Q: What does GGA-PBEsol give for CoAl4Ni2Cu (space group #99)?
A: The bulk modulus B is 164 GPa.

Q: What does GGA-PBEsol give for MgAgInSe2S (space group #1) (P1 order with 56% unlike pairs)?
A: The ΔEf is -0.7 eV atom⁻¹.

Q: What does PET-OMat-S (machine-learned potential) give for triclinic copper tungstate (+2.4% biaxial strain in the (001) plane, other dimensions held)?
A: The strain-induced change in total energy is 12.09 meV per atom and the average in-plane stress (tensile positive) is 6.473 GPa.

Q: What does PET-OMat-S (machine-learned potential) give for ZrScTi2V2Ru2 (space group #115)?
A: The elastic stiffness constant C44 is 47.59 GPa, the ω_max(Γ) of the simulation cell is 277.7 cm-1, the Voigt-Reuss-Hill Poisson ratio ν_VRH is 0.310, the isotropic aggregate VP is 5.553 km/s, the S-wave velocity of the polycrystalline material is 2.912 km/s and the Debye temperature from elastic constants is 380.3 K.

Q: What does GAM give for TiSi3NbC5 (space group #156)?
A: The DOS within ~0.2 eV of EF is 0.302 states/eV per atom.

Task: estimate the r²SCAN result for SbAl2NAs2 (space group #44).
Answer: DOS within ~0.2 eV of EF 0.284 states/eV per atom

Q: What does r²SCAN give for Lu2AsTe (space group #156)?
A: The mass density is 9.120 g cm⁻³, the mean distance to the closest neighbouring atom is 2.872 angstrom, the unit-cell parameter a is 4.086 angstrom and the c is 27.82 angstrom.

Q: What does SG4 give for V4Re3 (space group #166)?
A: The mean atomic volume is 14 Å3/atom.

Task: estimate the optB86b-vdW result for Ge2STe (space group R3m) (-0.75% biaxial strain in the (0001) plane).
Answer: strain-induced change in total energy 0.864 meV per atom and average in-plane stress (tensile positive) -0.762 GPa

Q: What does r²SCAN give for a freestanding sheet of CdSnSeTe (+1% biaxial strain in its plane)?
A: The strain-induced change in total energy is 1.067 meV per atom and the average in-plane stress (tensile positive) is 0.502 N/m.

Q: What does HSE give for CoRu5Sn6 (space group C2/m) (+2.4% biaxial strain in the (001) plane)?
A: The DOS within ~0.4 eV of EF is 0.328 states/eV per atom, the spin polarization around the Fermi energy is -26.63 % and the maximum local spin moment is 2.006 Bohr magnetons.

Q: What does r²SCAN+D3(BJ) give for β-tetrathiafulvalene (C6H4S4) (at 0.5 GPa)?
A: The mean atomic volume is 14 Å3/atom.
Measurements on C6H4S4 (P-1) at ambient pressure find a volume of 14.46 Å³/atom (100 K, diffraction).